Relaxed structures from a DFT study of interstitial Ta in HfO2 (P21/c)

They can include metastable forms and reference structures, such as a clean host or a free molecule. Learned potentials proposed many of the starting structures, and made any amorphous part.

A periodic cell (Hf24O48Ta, charge +1), relaxed in r2SCAN with forces of up to 0.34 eV/Å left:
73
Lattice="5.9776 -5.1817 -5.2301 5.9776 5.1817 -5.2301 3.3847 0 10.4407" pbc="T T T"
O 8.47 0.915 -7.046
Hf 10.177 -0.185 -6.741
Hf 7.286 -2.757 -6.31
Hf 7.286 2.374 -6.305
O 9.002 -1.684 -6.035
O 10.868 1.26 -5.331
O 6.215 -1.215 -5.196
O 11.365 -1.207 -5.126
O 6.177 3.921 -5.096
O 8.098 1.708 -4.484
O 7.942 -3.224 -4.285
Hf 9.78 -2.256 -4.147
Hf 9.867 2.706 -4.135
Hf 6.94 0.226 -3.783
Hf 12.042 0.202 -3.706
Hf 6.711 -4.961 -3.619
O 8.682 -0.732 -3.454
O 5.376 1.338 -2.803
O 5.209 -3.801 -2.688
O 10.477 1.277 -2.704
O 5.925 -1.392 -2.643
O 10.915 -1.432 -2.494
O 5.73 3.843 -2.476
O 7.582 -4.401 -1.793
Hf 4.437 -0.226 -1.774
O 7.606 0.849 -1.813
O 12.769 0.861 -1.814
O 2.6 0.854 -1.679
Hf 9.336 -0.212 -1.526
Hf 14.471 -0.218 -1.525
Hf 6.485 -2.819 -1.119
Hf 6.457 2.384 -1.088
O 8.223 -1.775 -0.855
O 8.159 3.435 -0.79
O 3.057 -1.604 -0.722
O 4.811 1.34 -0.194
O 9.974 1.253 -0.12
O 5.496 -1.3 -0.035
O 10.485 -1.249 0.12
Ta 3.051 0.155 0.379
O 7.215 -3.485 0.792
O 7.133 1.713 0.789
O 12.297 1.723 0.78
Hf 8.909 -2.369 1.073
Hf 8.879 2.773 1.082
Hf 5.932 0.161 1.459
Hf 11.12 0.231 1.514
O 7.704 -0.885 1.77
O 12.834 -0.845 1.794
O 7.759 4.292 1.826
O 2.48 -1.094 1.874
O 4.156 1.147 2.238
O 9.613 -3.858 2.496
O 9.525 1.338 2.482
O 4.915 -1.385 2.723
O 10.017 -1.326 2.702
O 10.082 3.854 2.738
O 6.625 0.865 3.37
Hf 8.421 -0.197 3.643
Hf 3.348 -0.254 3.728
Hf 5.589 -2.834 4.137
Hf 5.61 2.399 4.196
O 7.28 -1.713 4.381
O 7.294 3.457 4.429
O 9.085 -3.898 5.099
O 4.028 1.237 5.07
O 9.115 1.28 5.058
O 4.483 -1.265 5.354
O 6.312 1.72 6.082
Hf 8.064 -2.391 6.234
Hf 8.026 2.822 6.314
Hf 5.133 0.177 6.742
O 6.878 -0.883 6.974

A periodic cell (Hf24O48Ta, charge +4, atomic moments summing to 0.9 μB), relaxed in r2SCAN:
73
Lattice="5.9776 -5.1817 -5.2301 5.9776 5.1817 -5.2301 3.3847 0 10.4407" pbc="T T T"
O 8.557 0.939 -7.034
Hf 10.462 -0.188 -6.928
O 9.044 -1.653 -6.066
Ta 7.832 -0.189 -5.564
O 10.832 1.223 -5.411
O 11.331 -1.273 -5.178
O 6.195 3.882 -5.165
O 6.272 -1.35 -5.015
O 8.088 -3.496 -4.522
O 8.073 1.577 -4.543
Hf 9.779 2.785 -4.177
Hf 9.798 -2.444 -4.147
Hf 11.944 0.212 -3.753
O 8.527 -0.797 -3.674
Hf 6.614 0.23 -3.351
O 5.341 -3.844 -2.804
O 10.362 1.322 -2.774
O 5.163 1.435 -2.659
O 5.881 3.838 -2.579
O 10.82 -1.333 -2.547
O 5.685 -1.332 -2.44
O 7.603 -4.333 -1.878
O 2.453 0.856 -1.861
O 12.674 0.893 -1.881
O 7.599 0.881 -1.755
Hf 14.341 -0.199 -1.599
Hf 4.121 -0.213 -1.477
Hf 9.358 -0.17 -1.545
Hf 6.438 -2.82 -1.141
O 8.158 -1.735 -0.96
Hf 6.439 2.423 -1.031
O 2.983 -1.704 -0.805
O 8.156 3.462 -0.834
O 9.976 1.249 -0.162
O 4.844 1.251 -0.099
O 5.333 -1.281 0.101
O 10.438 -1.256 0.132
O 7.137 -3.464 0.721
O 7.166 1.732 0.804
O 12.276 1.711 0.773
Hf 8.823 -2.431 0.927
Hf 8.878 2.838 1.046
Hf 0.964 0.194 1.455
Hf 5.995 0.195 1.475
Hf 11.089 0.239 1.463
O 2.621 -0.922 1.764
O 7.819 -0.862 1.752
O 12.859 -0.848 1.777
O 7.674 4.329 1.756
O 9.529 -3.721 2.418
O 9.599 1.418 2.448
O 4.432 1.315 2.465
O 4.942 -1.345 2.687
O 9.984 3.961 2.655
O 10.249 -1.074 3.059
O 6.712 0.884 3.36
Hf 8.338 -0.2 3.631
Hf 3.352 -0.235 3.654
Hf 10.602 2.569 4.04
Hf 10.597 -2.961 4.064
Hf 5.543 -2.788 4.097
Hf 5.537 2.376 4.093
O 7.307 -1.735 4.399
O 7.266 3.458 4.37
O 9.1 -3.972 5.046
O 9.263 1.105 5.05
O 3.987 1.253 5.05
O 4.494 -1.258 5.294
O 6.323 1.71 5.953
Hf 7.961 -2.386 6.281
Hf 7.971 2.843 6.259
Hf 5.132 0.224 6.667
O 6.846 -0.857 7.006

A periodic cell (Hf24O48Ta, charge +5), relaxed in HSE06 with forces of up to 0.12 eV/Å left:
73
Lattice="5.9776 -5.1817 -5.2301 5.9776 5.1817 -5.2301 3.3847 0 10.4407" pbc="T T T"
O 8.488 0.881 -7.111
Hf 10.115 -0.272 -6.807
O 9.042 -1.756 -6.044
O 10.695 1.154 -5.264
O 11.436 -1.24 -5.213
O 6.162 3.809 -5.184
O 6.431 -1.526 -4.738
O 7.983 1.741 -4.476
O 8.113 -3.471 -4.395
Hf 10.067 -2.41 -4.327
Hf 9.627 2.823 -4.068
Hf 6.767 0.377 -3.776
Hf 11.986 0.152 -3.635
O 8.6 -0.973 -3.474
Ta 7.442 -2.383 -2.956
O 5.472 -3.696 -2.792
O 5.28 1.357 -2.779
O 10.386 1.343 -2.72
O 10.888 -1.314 -2.573
O 5.757 3.879 -2.561
O 5.9 -1.307 -2.357
O 7.632 -4.074 -1.948
O 7.664 0.9 -1.93
O 2.479 0.871 -1.806
O 12.718 0.867 -1.824
Hf 14.426 -0.247 -1.577
Hf 4.135 -0.203 -1.542
Hf 9.374 -0.13 -1.529
Hf 6.522 2.392 -1.169
O 8.096 -1.806 -1.106
O 8.169 3.524 -0.865
O 3.041 -1.745 -0.812
Hf 6.129 -2.835 -0.676
O 4.919 1.24 -0.191
O 9.977 1.28 -0.154
O 10.376 -1.257 0.058
O 5.248 -1.273 0.186
O 7.17 1.747 0.726
O 12.251 1.702 0.732
O 7.172 -3.48 0.835
Hf 8.902 2.825 1.034
Hf 8.942 -2.423 1.074
Hf 0.773 0.005 1.435
Hf 6.012 0.231 1.478
Hf 11.079 0.211 1.472
O 7.721 -0.868 1.644
O 12.809 -0.876 1.755
O 2.543 -0.829 1.809
O 7.725 4.306 1.779
O 9.534 1.336 2.43
O 4.423 1.375 2.434
O 9.554 -3.844 2.451
O 4.882 -1.299 2.715
O 10.003 -1.335 2.741
O 10.044 3.848 2.671
O 6.704 0.876 3.329
Hf 8.386 -0.156 3.534
Hf 3.377 -0.177 3.678
Hf 10.675 2.366 4.039
Hf 5.564 -2.779 4.08
Hf 10.65 -2.825 4.065
Hf 5.533 2.383 4.089
O 7.396 -1.735 4.362
O 7.237 3.447 4.37
O 9.095 1.135 5.026
O 9.178 -4.008 5.064
O 3.953 1.273 5.075
O 4.512 -1.241 5.293
O 6.258 1.696 5.962
Hf 7.898 -2.411 6.234
Hf 7.925 2.778 6.235
Hf 5.118 0.188 6.71
O 6.907 -0.858 7.02

A periodic cell (Hf24O48Ta, charge +4, net moment 1 μB), relaxed in HSE06 with forces of up to 0.21 eV/Å left:
73
Lattice="5.9776 -5.1817 -5.2301 5.9776 5.1817 -5.2301 3.3847 0 10.4407" pbc="T T T"
O 8.486 0.883 -7.11
Hf 10.132 -0.25 -6.8
Hf 7.273 -2.829 -6.365
O 9.041 -1.742 -6.049
O 10.709 1.158 -5.271
O 11.427 -1.245 -5.203
O 6.167 3.816 -5.177
O 6.437 -1.521 -4.763
O 7.996 1.735 -4.48
O 8.125 -3.522 -4.414
Hf 10.031 -2.4 -4.316
Hf 9.665 2.804 -4.093
Hf 6.781 0.368 -3.765
Hf 11.982 0.166 -3.649
O 8.603 -0.95 -3.452
Ta 7.394 -2.402 -2.955
O 5.455 -3.694 -2.772
O 5.283 1.378 -2.78
O 10.389 1.338 -2.715
O 10.892 -1.318 -2.569
O 5.761 3.89 -2.555
O 5.848 -1.249 -2.404
O 7.643 -4.153 -1.94
O 7.655 0.904 -1.914
O 2.482 0.879 -1.824
O 12.712 0.861 -1.816
Hf 14.424 -0.243 -1.573
Hf 4.147 -0.205 -1.546
Hf 9.361 -0.149 -1.535
Hf 6.509 2.397 -1.165
O 8.09 -1.802 -1.072
O 8.167 3.514 -0.854
O 3.033 -1.738 -0.822
Hf 6.184 -2.824 -0.746
O 4.911 1.251 -0.19
O 9.978 1.274 -0.152
O 10.384 -1.259 0.06
O 5.253 -1.262 0.168
O 7.168 1.744 0.732
O 12.257 1.706 0.74
O 7.164 -3.472 0.854
Hf 8.898 2.824 1.035
Hf 8.924 -2.423 1.065
Hf 0.809 0.026 1.442
Hf 6.005 0.226 1.471
Hf 11.082 0.211 1.474
O 7.725 -0.858 1.653
O 2.551 -0.882 1.807
O 12.812 -0.869 1.754
O 7.722 4.309 1.779
O 9.534 1.337 2.434
O 4.424 1.369 2.432
O 9.546 -3.841 2.452
O 4.899 -1.308 2.71
O 10.004 -1.336 2.741
O 10.037 3.85 2.674
O 6.705 0.874 3.331
Hf 8.391 -0.159 3.541
Hf 3.367 -0.189 3.665
Hf 10.678 2.368 4.048
Hf 5.563 -2.785 4.087
Hf 5.534 2.381 4.089
O 7.392 -1.733 4.367
O 7.243 3.443 4.368
O 9.098 1.135 5.032
O 9.167 -4.006 5.066
O 3.955 1.269 5.072
O 4.508 -1.245 5.295
O 6.263 1.701 5.962
Hf 7.908 -2.396 6.247
Hf 7.933 2.789 6.243
Hf 5.113 0.195 6.708
O 6.878 -0.858 7.013

A periodic cell (Hf24O48Ta, charge +3, net moment 2 μB), relaxed in HSE06 with forces of up to 0.20 eV/Å left:
73
Lattice="5.9776 -5.1817 -5.2301 5.9776 5.1817 -5.2301 3.3847 0 10.4407" pbc="T T T"
O 8.567 0.963 -7.066
Hf 10.381 -0.2 -6.831
Hf 7.229 -2.997 -6.324
O 9.022 -1.807 -6.101
Ta 7.854 -0.221 -5.614
O 10.884 1.24 -5.369
O 11.308 -1.291 -5.129
O 6.19 3.845 -5.118
O 6.273 -1.41 -4.978
O 8.076 -3.554 -4.471
O 8.096 1.546 -4.517
Hf 9.767 -2.461 -4.131
Hf 9.774 2.755 -4.148
Hf 11.947 0.189 -3.725
O 8.5 -0.849 -3.628
Hf 6.646 0.198 -3.375
O 5.343 -3.866 -2.751
O 10.373 1.295 -2.742
O 5.17 1.387 -2.637
O 10.819 -1.36 -2.518
O 5.849 3.81 -2.525
O 5.696 -1.349 -2.414
O 7.614 -4.353 -1.837
O 2.438 0.784 -1.823
O 12.677 0.858 -1.848
O 7.595 0.865 -1.746
Hf 14.348 -0.233 -1.56
Hf 4.136 -0.24 -1.451
Hf 9.348 -0.2 -1.53
Hf 6.445 -2.841 -1.109
Hf 6.415 2.399 -1.015
O 8.166 -1.752 -0.906
O 2.992 -1.731 -0.768
O 8.142 3.44 -0.797
O 4.846 1.224 -0.071
O 9.97 1.223 -0.137
O 5.341 -1.295 0.132
O 10.447 -1.281 0.147
O 7.167 -3.492 0.763
O 7.161 1.704 0.829
O 12.278 1.688 0.778
Hf 8.842 -2.45 0.978
Hf 8.871 2.803 1.077
Hf 0.93 0.153 1.514
Hf 6 0.172 1.511
Hf 11.091 0.223 1.479
O 2.605 -0.964 1.815
O 7.824 -0.887 1.795
O 12.851 -0.857 1.798
O 7.672 4.294 1.792
O 9.534 -3.765 2.461
O 4.436 1.292 2.493
O 9.584 1.38 2.484
O 4.94 -1.368 2.717
O 9.98 3.917 2.689
O 10.258 -1.118 3.061
O 6.725 0.852 3.402
Hf 3.349 -0.263 3.686
Hf 8.364 -0.235 3.681
Hf 5.55 -2.815 4.125
Hf 5.54 2.35 4.123
Hf 10.611 2.527 4.086
O 7.31 -1.766 4.424
O 7.272 3.423 4.409
O 9.088 -4.024 5.097
O 9.289 1.073 5.089
O 3.995 1.225 5.086
O 4.486 -1.29 5.325
O 6.319 1.686 5.996
Hf 7.985 -2.422 6.318
Hf 7.964 2.826 6.318
Hf 5.136 0.186 6.706
O 6.852 -0.894 7.031

A periodic cell (Hf24O48Ta, charge +2, net moment 1 μB), relaxed in HSE06 with forces of up to 0.17 eV/Å left:
73
Lattice="5.9776 -5.1817 -5.2301 5.9776 5.1817 -5.2301 3.3847 0 10.4407" pbc="T T T"
O 8.591 1.041 -7.107
Hf 10.319 -0.211 -6.838
Hf 7.251 -2.976 -6.309
O 9.063 -1.86 -6.106
Ta 7.871 -0.203 -5.609
O 10.879 1.243 -5.369
O 11.318 -1.293 -5.118
O 6.189 3.85 -5.117
O 6.25 -1.416 -5.008
O 8.089 1.581 -4.496
O 8.063 -3.547 -4.449
Hf 9.774 2.765 -4.15
Hf 9.76 -2.45 -4.137
Hf 11.944 0.186 -3.728
O 8.498 -0.853 -3.605
Hf 6.657 0.193 -3.42
O 5.342 -3.873 -2.758
O 10.373 1.296 -2.742
O 5.158 1.389 -2.635
O 10.822 -1.356 -2.514
O 5.841 3.807 -2.527
O 5.691 -1.366 -2.425
O 12.685 0.856 -1.852
O 7.613 -4.358 -1.829
O 2.435 0.773 -1.817
O 7.584 0.86 -1.734
Hf 14.363 -0.238 -1.555
Hf 4.152 -0.236 -1.461
Hf 9.329 -0.2 -1.534
Hf 6.434 -2.85 -1.115
Hf 6.402 2.395 -1.026
O 8.163 -1.761 -0.902
O 8.14 3.436 -0.799
O 2.994 -1.7 -0.747
O 4.85 1.216 -0.063
O 9.967 1.224 -0.139
O 5.356 -1.295 0.133
O 10.442 -1.281 0.149
O 7.166 -3.494 0.764
O 7.158 1.707 0.833
O 12.283 1.682 0.755
Hf 8.842 -2.451 0.981
Hf 8.869 2.802 1.077
Hf 0.914 0.147 1.518
Hf 6.006 0.175 1.517
Hf 11.094 0.231 1.484
O 2.606 -0.955 1.823
O 7.827 -0.89 1.8
O 12.841 -0.864 1.784
O 7.677 4.298 1.789
O 9.541 -3.76 2.465
O 4.44 1.295 2.496
O 9.564 1.369 2.48
O 4.94 -1.366 2.717
O 9.979 3.903 2.687
O 10.277 -1.114 3.05
O 6.731 0.849 3.408
Hf 3.346 -0.263 3.687
Hf 8.389 -0.235 3.691
Hf 5.554 -2.82 4.121
Hf 5.542 2.35 4.125
Hf 10.635 2.493 4.091
O 7.299 -1.757 4.42
O 7.271 3.424 4.405
O 9.09 -4.028 5.096
O 9.263 1.093 5.11
O 3.993 1.223 5.088
O 4.483 -1.291 5.325
O 6.315 1.684 5.998
Hf 7.994 -2.423 6.313
Hf 7.98 2.813 6.319
Hf 5.135 0.183 6.716
O 6.842 -0.904 7.031

A periodic cell (Hf24O48Ta, charge +1), relaxed in HSE06 with forces of up to 0.10 eV/Å left:
73
Lattice="5.9776 -5.1817 -5.2301 5.9776 5.1817 -5.2301 3.3847 0 10.4407" pbc="T T T"
O 8.453 0.897 -7.094
Hf 10.142 -0.195 -6.799
Hf 7.288 -2.785 -6.355
Hf 7.297 2.41 -6.362
O 9.017 -1.713 -6.071
O 10.824 1.193 -5.37
O 11.318 -1.275 -5.151
O 6.223 3.937 -5.151
O 6.216 -1.23 -5.117
O 8.049 -3.441 -4.466
O 8.04 1.735 -4.505
Hf 9.735 2.806 -4.162
Hf 9.728 -2.32 -4.148
Hf 6.87 0.275 -3.777
Hf 12 0.201 -3.736
O 8.619 -0.797 -3.479
O 5.299 -3.744 -2.774
O 5.327 1.395 -2.766
O 10.472 1.373 -2.785
O 10.972 -1.329 -2.562
O 5.744 3.929 -2.561
O 6.01 -1.142 -2.279
O 12.746 0.887 -1.861
O 7.744 1.096 -1.947
O 7.551 -4.392 -1.846
O 2.505 0.899 -1.828
Hf 9.432 -0.157 -1.6
Hf 14.447 -0.208 -1.579
Hf 4.189 -0.201 -1.541
Hf 6.417 -2.926 -1.107
Hf 6.413 2.527 -1.134
O 8.232 -1.846 -0.984
O 3.049 -1.716 -0.836
O 8.137 3.523 -0.787
Ta 6.94 -0.169 -0.51
O 10.06 1.308 -0.167
O 5.024 1.163 -0.105
O 10.482 -1.239 0.085
O 5.351 -1.371 0.176
O 7.209 -3.495 0.747
O 7.254 1.638 0.702
O 12.319 1.74 0.74
Hf 8.889 -2.362 1.032
Hf 8.916 2.81 1.042
Hf 0.901 0.226 1.475
Hf 11.104 0.242 1.466
O 7.598 -0.833 1.61
O 2.606 -0.856 1.782
O 12.805 -0.845 1.756
Hf 5.818 0.255 1.753
O 7.731 4.286 1.787
O 9.53 1.348 2.449
O 9.564 -3.817 2.456
O 4.297 1.435 2.57
O 9.969 -1.297 2.67
O 10.058 3.871 2.686
O 4.841 -1.307 2.775
O 6.742 0.932 3.446
Hf 8.469 -0.156 3.648
Hf 3.312 -0.182 3.736
Hf 5.59 -2.788 4.085
Hf 5.541 2.449 4.161
O 7.315 -1.698 4.321
O 7.287 3.494 4.4
O 9.111 1.27 5.05
O 9.123 -3.907 5.055
O 4 1.271 5.133
O 4.51 -1.235 5.334
O 6.313 1.751 6.022
Hf 8.012 -2.384 6.208
Hf 8.022 2.842 6.274
Hf 5.155 0.234 6.724
O 6.959 -0.844 7

A periodic cell (Hf24O48Ta, net moment 1 μB), relaxed in HSE06 with forces of up to 0.21 eV/Å left:
73
Lattice="5.9776 -5.1817 -5.2301 5.9776 5.1817 -5.2301 3.3847 0 10.4407" pbc="T T T"
O 8.468 0.92 -7.045
Hf 10.177 -0.18 -6.732
Hf 7.283 -2.769 -6.303
Hf 7.301 2.393 -6.291
O 8.999 -1.685 -6.034
O 10.878 1.259 -5.332
O 6.213 -1.211 -5.203
O 11.365 -1.208 -5.127
O 6.125 3.897 -5.094
O 8.102 1.74 -4.485
O 7.91 -3.213 -4.267
Hf 9.777 -2.257 -4.155
Hf 6.943 0.244 -3.793
Hf 12.027 0.223 -3.71
Hf 6.698 -5.001 -3.615
O 8.691 -0.718 -3.466
O 5.379 1.331 -2.808
O 5.197 -3.804 -2.687
O 5.942 -1.396 -2.659
O 10.483 1.307 -2.703
O 10.913 -1.414 -2.504
O 5.702 3.822 -2.466
O 7.578 -4.427 -1.788
O 7.614 0.85 -1.823
O 12.767 0.87 -1.816
Hf 4.457 -0.242 -1.727
O 2.605 0.864 -1.677
Hf 9.343 -0.203 -1.535
Hf 14.457 -0.224 -1.522
Hf 6.496 -2.833 -1.144
Hf 6.455 2.368 -1.088
O 8.261 -1.799 -0.883
O 8.158 3.429 -0.777
O 3.062 -1.571 -0.733
O 4.831 1.329 -0.201
O 5.617 -1.335 -0.057
O 9.975 1.251 -0.113
O 10.49 -1.25 0.115
Ta 3.051 0.229 0.403
O 7.236 -3.503 0.779
O 7.134 1.702 0.79
O 12.299 1.72 0.785
Hf 3.917 -2.372 1.061
Hf 8.913 -2.375 1.063
Hf 8.862 2.768 1.09
Hf 5.899 0.133 1.439
Hf 11.117 0.228 1.517
O 7.709 -0.901 1.771
O 12.822 -0.852 1.801
O 7.745 4.289 1.833
O 2.442 -1.077 1.888
O 4.171 1.174 2.257
O 9.61 -3.861 2.5
O 9.531 1.337 2.487
O 4.934 -1.368 2.744
O 10.022 -1.333 2.701
O 10.07 3.857 2.747
O 6.637 0.864 3.361
Hf 8.417 -0.198 3.635
Hf 3.34 -0.266 3.717
Hf 5.583 -2.831 4.143
Hf 5.589 2.378 4.165
O 7.277 -1.709 4.392
O 7.26 3.456 4.427
O 9.077 -3.904 5.094
O 4.028 1.222 5.075
O 9.115 1.279 5.056
O 4.478 -1.272 5.365
O 6.3 1.703 6.063
Hf 8.071 -2.387 6.241
Hf 8.002 2.808 6.316
Hf 5.139 0.17 6.758
O 6.881 -0.891 6.997

A periodic cell (Hf24O48Ta, charge -1), relaxed in HSE06 with forces of up to 0.21 eV/Å left:
73
Lattice="5.9776 -5.1817 -5.2301 5.9776 5.1817 -5.2301 3.3847 0 10.4407" pbc="T T T"
O 8.456 0.912 -7.03
Hf 10.182 -0.178 -6.733
Hf 7.296 -2.835 -6.26
Hf 7.309 2.415 -6.278
O 8.996 -1.682 -6.024
O 10.88 1.26 -5.327
O 6.21 -1.22 -5.201
O 11.375 -1.199 -5.126
O 6.066 3.862 -5.088
O 8.093 1.761 -4.473
O 7.895 -3.196 -4.225
Hf 9.779 -2.241 -4.161
Hf 6.941 0.244 -3.804
Hf 6.693 -5.012 -3.666
Hf 12.025 0.235 -3.705
O 8.703 -0.698 -3.471
O 5.398 1.328 -2.821
O 5.177 -3.801 -2.679
O 5.966 -1.397 -2.661
O 10.486 1.322 -2.7
O 10.916 -1.401 -2.506
O 5.684 3.808 -2.461
O 7.565 -4.436 -1.79
O 7.62 0.851 -1.824
O 12.766 0.871 -1.812
Hf 4.464 -0.242 -1.722
O 2.676 0.904 -1.726
Hf 9.344 -0.2 -1.536
Hf 14.465 -0.228 -1.513
Hf 6.492 -2.839 -1.157
Hf 6.454 2.367 -1.098
O 8.272 -1.805 -0.889
O 3.066 -1.58 -0.761
O 8.162 3.424 -0.779
O 4.851 1.332 -0.206
O 9.969 1.249 -0.112
O 5.656 -1.34 -0.05
O 10.492 -1.252 0.116
Ta 3.072 0.279 0.408
O 7.245 -3.508 0.779
O 7.139 1.704 0.791
O 12.28 1.726 0.798
Hf 3.919 -2.334 1.041
Hf 8.923 -2.382 1.065
Hf 8.86 2.769 1.093
Hf 5.905 0.126 1.439
Hf 11.108 0.224 1.528
O 7.718 -0.911 1.771
O 12.812 -0.854 1.805
O 7.745 4.288 1.837
O 2.429 -1.055 1.883
O 4.188 1.197 2.264
O 9.612 -3.883 2.511
O 9.528 1.334 2.486
O 4.937 -1.358 2.75
O 10.025 -1.359 2.705
O 10.074 3.854 2.745
O 6.651 0.861 3.358
Hf 8.434 -0.215 3.639
Hf 3.323 -0.264 3.703
Hf 5.581 -2.829 4.148
Hf 5.582 2.367 4.144
O 7.268 -1.703 4.397
O 7.237 3.454 4.421
O 9.001 -3.893 5.103
O 4.02 1.219 5.074
O 9.116 1.265 5.052
O 4.473 -1.271 5.366
O 6.29 1.691 6.037
Hf 8.074 -2.391 6.256
Hf 7.98 2.795 6.325
Hf 5.147 0.165 6.76
O 6.882 -0.889 6.992

A periodic cell (Hf24O48Ta, charge +3), relaxed in HSE06 with forces of up to 0.28 eV/Å left:
73
Lattice="5.9776 -5.1817 -5.2301 5.9776 5.1817 -5.2301 3.3847 0 10.4407" pbc="T T T"
O 8.593 0.997 -7.055
Hf 10.389 -0.235 -6.908
Hf 7.245 -2.959 -6.321
O 9.069 -1.747 -6.038
Ta 7.86 -0.182 -5.534
O 10.806 1.182 -5.376
O 11.33 -1.304 -5.136
O 6.192 3.854 -5.131
O 6.268 -1.382 -5.013
O 8.073 -3.521 -4.459
O 8.066 1.575 -4.481
Hf 9.786 -2.467 -4.12
Hf 9.774 2.762 -4.143
Hf 11.937 0.172 -3.72
O 8.538 -0.805 -3.647
Hf 6.631 0.192 -3.38
O 5.341 -3.886 -2.775
O 10.367 1.293 -2.734
O 5.156 1.402 -2.629
O 10.819 -1.364 -2.513
O 5.86 3.805 -2.55
O 5.682 -1.38 -2.427
O 12.681 0.858 -1.852
O 7.599 -4.372 -1.833
O 2.452 0.817 -1.822
O 7.573 0.831 -1.706
Hf 14.359 -0.23 -1.56
Hf 4.135 -0.242 -1.454
Hf 9.334 -0.199 -1.521
Hf 6.419 -2.863 -1.116
Hf 6.423 2.387 -1.011
O 8.154 -1.784 -0.933
O 8.153 3.421 -0.808
O 2.984 -1.704 -0.745
O 4.847 1.212 -0.059
O 9.973 1.219 -0.13
O 5.347 -1.316 0.129
O 10.426 -1.283 0.161
O 7.123 -3.495 0.754
O 7.157 1.71 0.842
O 12.287 1.676 0.776
Hf 8.82 -2.468 0.957
Hf 8.873 2.805 1.078
Hf 0.946 0.155 1.491
Hf 6.006 0.162 1.512
Hf 11.089 0.223 1.498
O 2.617 -0.95 1.812
O 7.835 -0.893 1.791
O 12.843 -0.891 1.789
O 7.683 4.308 1.783
O 9.544 -3.738 2.46
O 4.44 1.283 2.5
O 9.576 1.381 2.479
O 4.941 -1.375 2.714
O 9.985 3.916 2.689
O 10.29 -1.072 3.101
O 6.724 0.849 3.396
Hf 3.348 -0.267 3.687
Hf 8.37 -0.229 3.679
Hf 5.551 -2.822 4.127
Hf 5.542 2.345 4.126
Hf 10.631 2.495 4.078
O 7.302 -1.756 4.425
O 7.27 3.426 4.394
O 9.107 -4.005 5.083
O 9.261 1.086 5.1
O 3.986 1.22 5.087
O 4.488 -1.289 5.325
O 6.323 1.675 5.981
Hf 7.982 -2.414 6.303
Hf 7.987 2.796 6.287
Hf 5.133 0.19 6.713
O 6.838 -0.9 7.04

A periodic cell (Hf24O48Ta, charge +1, net moment 2 μB), relaxed in HSE06 with forces of up to 0.13 eV/Å left:
73
Lattice="5.9776 -5.1817 -5.2301 5.9776 5.1817 -5.2301 3.3847 0 10.4407" pbc="T T T"
O 8.454 0.911 -7.106
Hf 10.141 -0.195 -6.797
Hf 7.317 2.42 -6.362
Hf 7.287 -2.786 -6.338
O 8.982 -1.676 -6.063
O 10.825 1.233 -5.383
O 11.31 -1.244 -5.174
O 6.224 3.943 -5.156
O 6.199 -1.219 -5.107
O 8.046 1.757 -4.497
O 7.984 -3.395 -4.423
Hf 9.723 -2.341 -4.155
Hf 9.739 2.827 -4.178
Hf 12.014 0.199 -3.766
Hf 6.883 0.278 -3.759
O 8.622 -0.77 -3.481
O 5.298 -3.731 -2.775
O 5.308 1.392 -2.761
O 10.494 1.372 -2.81
O 10.998 -1.352 -2.587
O 5.732 3.914 -2.565
O 6.055 -1.109 -2.251
O 12.741 0.867 -1.864
O 7.776 1.094 -1.928
O 7.533 -4.405 -1.824
O 2.502 0.902 -1.822
Hf 9.506 -0.158 -1.674
Hf 14.448 -0.216 -1.578
Hf 4.236 -0.139 -1.509
Hf 6.417 -2.912 -1.118
Hf 6.347 2.462 -1.125
O 8.28 -1.902 -0.956
O 3.07 -1.686 -0.834
O 8.104 3.489 -0.79
Ta 7.154 -0.214 -0.438
O 10.056 1.298 -0.181
O 4.718 1.32 -0.035
O 10.496 -1.255 0.077
O 5.369 -1.289 0.16
O 7.173 1.605 0.681
O 12.313 1.739 0.732
O 7.201 -3.473 0.761
Hf 8.908 2.805 1.025
Hf 8.93 -2.414 1.051
Hf 0.886 0.227 1.482
Hf 11.103 0.237 1.458
O 7.655 -0.822 1.596
Hf 5.784 0.26 1.708
O 2.607 -0.84 1.784
O 12.805 -0.844 1.753
O 7.735 4.276 1.774
O 9.517 1.34 2.43
O 9.568 -3.843 2.466
O 4.294 1.419 2.594
O 9.978 -1.31 2.677
O 10.057 3.858 2.677
O 4.85 -1.313 2.762
O 6.733 0.906 3.417
Hf 8.476 -0.151 3.648
Hf 3.292 -0.212 3.739
Hf 5.598 -2.794 4.078
Hf 5.546 2.417 4.16
O 7.31 -1.695 4.314
O 7.289 3.476 4.39
O 9.125 1.28 5.046
O 9.103 -3.914 5.053
O 4.01 1.238 5.149
O 4.495 -1.259 5.333
O 6.324 1.732 6.015
Hf 8.006 -2.379 6.206
Hf 8.023 2.846 6.264
Hf 5.176 0.21 6.74
O 6.973 -0.847 7.027
